formula & space group & system & method & result & expt. \\
\hline
TcO(SO4) & Cmc21 & - & r²SCAN & calculated band gap E$_{g}$ 1.31 eV & - \\
rhombohedral lithium cyanide & R3m & - & r²SCAN & crystal density 1.48 g/cc; atomisation energy per atom 4.94 eV atom⁻¹ & LiCN (orthorhombic, Pnma): density = 1.0755 g/cm³ \\
rhombohedral cadmium nickel fluoride (CdNiF$_{6}$) & R-3 & - & r2SCAN+rVV10 & atomic volume 13.7 Å3/atom & - \\
inverse trirutile MoCr$_{2}$O$_{6}$ & - & - & r2SCAN+U & enthalpy of formation -2.17 eV atom⁻¹ & - \\
hexagonal lithium arsenide & P6$_{3}$/mmc & - & evGW0 from PBE & minimum direct band gap (evGW0) 2.92 eV & - \\
orthorhombic intermetallic CoPd$_{2}$ & Immm & - & PBE & net spin moment 0.89 μB/atom & - \\
triclinic Zr$_{2}$GeO$_{6}$ & P-1 & - & PBE & net spin moment 0.00 μB/atom & - \\
monoclinic V$_{3}$O$_{6}$H & Cm & - & r2SCAN+U+rVV10 & crystal density 4.32 g/cc & - \\
SrCaCo4As4 & P4/mmm & - & r²SCAN & crystal density 6.41 g/cc; energy relative to competing phases 2 meV per atom; atomisation energy per atom 4.03 eV atom⁻¹; density of states at the Fermi energy 0.48 per eV per atom & - \\
orthorhombic Ga$_{2}$Cs$_{2}$GeAs$_{4}$ & Ibam & - & r²SCAN & crystal density 4.84 g/cc; energy relative to competing phases 0 meV per atom; atomisation energy per atom 3.00 eV atom⁻¹ & - \\
monoclinic lithium magnesium orthosilicate & Pc & - & r²SCAN & crystal density 2.64 g/cc; energy relative to competing phases -24 meV per atom; atomisation energy per atom 5.43 eV atom⁻¹ & - \\
monoclinic BiSrO$_{2}$I & C2/m & - & r2SCAN+rVV10 & calculated band gap E$_{g}$ 3.57 eV & - \\
orthorhombic intermetallic Ni$_{4}$ZnGa & Amm2 & - & r²SCAN & maximum local moment m$_{max}$ 0.31 Bohr magnetons; magnetic polarization J 0.11 T; magnitude of the spin polarisation P at the Fermi energy 45 %; energy gain of the FM state over the most stable alternative spin configuration 5 meV per magnetic atom & - \\
cubic lanthanum cobaltite & Pm-3m & - & r²SCAN & enthalpy of formation -2.48 eV atom⁻¹ & LaCoO3 (R-3c): formation enthalpy = -1232 kJ/mol (powder, 298.15 K, acid solution calorimetry) \\
rhombohedral Zn$_{2}$Lu$_{3}$P$_{3}$S$_{2}$ & R3m & - & r2SCAN+rVV10 & enthalpy of formation -1.47 eV atom⁻¹ & - \\
cubic intermetallic LiCoIn$_{2}$ & Fm-3m & - & r²SCAN & maximum local moment m$_{max}$ 1.16 Bohr magnetons; magnetic polarization J 0.00 T; magnitude of the spin polarisation P at the Fermi energy 0.0 %; energy gain of the FM state over the most stable alternative spin configuration -54 meV per magnetic atom & - \\
L21 SnFeRu$_{2}$ & - & - & r²SCAN & maximum local moment m$_{max}$ 3.35 Bohr magnetons; magnetic polarization J 0.86 T; magnitude of the spin polarisation P at the Fermi energy 8 % & ordered moment = 3.16 μB (for Fe, 15 K, neutron powder diffraction), saturation moment per atom = 0.825 μB (Heusler, 77 K, in a field of 7 kOe) \\
tetragonal KOH·2H$_{2}$O & P4$_{2}$mc & - & r2SCAN+rVV10 & calculated band gap E$_{g}$ 5.02 eV & - \\
orthorhombic BaSi$_{6}$ON$_{8}$ & Imm2 & - & G0W0 with the Bethe-Salpeter equation (from r2SCAN) & calculated G0W0+BSE optical gap 5.79 eV; lowest direct excitonic transition energy from G₀W₀ and the Bethe–Salpeter equation 5.88 eV; calculated exciton binding energy E$_{b}$ accounted for in the optical band gap 0.64 eV & - \\
tetragonal nickel beryllium carbide (NiBe$_{7}$C$_{2}$) & I4/mmm & ISPIN = 1 & r²SCAN & crystal density 3.25 g/cc; atomisation energy per atom 4.75 eV atom⁻¹; density of states at the Fermi energy 0.11 per eV per atom & - \\
rock-salt lithium fluoride & - & - & PBE0 & calculated band gap E$_{g}$ 12.29 eV & band gap = 14.2 eV (bulk) \\
rhombohedral cerium tungsten oxide (Ce$_{2}$W$_{9}$O$_{27}$) & R-3 & - & r²SCAN & crystal density 7.70 g/cc; energy relative to competing phases -5 meV per atom; atomisation energy per atom 6.63 eV atom⁻¹; density of states at the Fermi energy 0.21 per eV per atom & - \\
rhombohedral Ti$_{2}$PTe$_{2}$ & R-3m & - & r2SCAN+D4 & atomic volume 22.3 Å3/atom & - \\
monoclinic BiLa$_{4}$O$_{4}$I & C2/m & - & HSE06 & calculated smallest direct gap 0.43 eV & - \\